Crystal  Symmetry  Functional  Mean atomic volume [Å³ per atom]  experiment
Li$_2$BaHfS$_4$  I-42m  r2SCAN+rVV10  24  -
Ca$_2$MgCu$_2$  Immm  r2SCAN  23  -
strontium metaniobate  Pbcn  HSE06  13  SrNb2O6 (P21/c): volume 13.18 Å³/atom (diffraction)
Co$_3$SeS$_5$  P2$_1$  r2SCAN  15  -
Rh$_2$InPb  Fm-3m  r2SCAN  18  -
Li$_6$YSb$_3$  R-3m  r2SCAN  20  -
spinel CoCr2O4  Fd-3m  r2SCAN  10  volume 10.34 Å³/atom (diffraction)
Cu2CdSnPo4  I-42m, no. 121  r2SCAN+rVV10  33  -
CaNiHf2O7  Cmcm  r2SCAN+rVV10  11  -
Cs$_2$ZrTi$_3$O$_9$  P6$_3$/m  r2SCAN  18  -
TiAs2O7  C2  HSE06  13  TiAs2O7 (C2/c): volume 12.46 Å³/atom (298 K, diffraction)
Cu$_2$BeGeSe$_4$  I-42m  HSE06  20  -
Sc$_3$AsS$_3$  I4$_1$32  r2SCAN  21  -
PbTi$_{14}$Sn$_4$TcO$_{40}$  P-1  r2SCAN  11  -
Sr3Fe2TiO9  P4/mmm  r2SCAN+U  12  -
TiMo$_3$Co$_3$NiSi$_4$  Pm  r2SCAN  12  -
Ba$_2$Pt$_4$CuSb$_3$  C2  r2SCAN  23  -
thortveitite-type scandium disilicate  -  r2SCAN  12  volume 11.47 Å³/atom (diffraction)
Si$_7$O$_4$N$_6$  Cmc2$_1$  r2SCAN  12  -
Sc$_6$V$_{21}$C$_{26}$  Fm-3m  r2SCAN  10  -
Cs3K3Ba4Ta2O12  Cm  r2SCAN+rVV10  19  -
LiTiW6Si14N28  R3  r2SCAN+rVV10  11  -
SrZn$_2$N$_2$  P-3m1  HSE06  13  -
Ta$_6$RhSe$_2$  I4/mmm  r2SCAN+rVV10  18  -
GaB2N3  Cmc21  HSE06  7  -
Ti$_9$Cd$_2$Tl$_2$Al$_2$C$_5$  P-6m2  r2SCAN+rVV10  15  -
AcThRh2  Pmmn  r2SCAN  25  -
Ti$_3$MoTe$_3$O$_2$F$_{16}$  P1  r2SCAN+rVV10  16  -
Rb$_2$Y$_6$ThHf$_3$O$_{18}$  P2$_1$/m  r2SCAN+rVV10  14  -
Mg$_3$HgSn$_4$As$_8$  P-4  r2SCANh  28  -
barium iodide  P4$_2$/mnm  HSE06  57  BaI2 (Pnma): volume 42.18 Å³/atom (diffraction)
RaLa$_{24}$As$_{23}$  I422  r2SCAN  27  -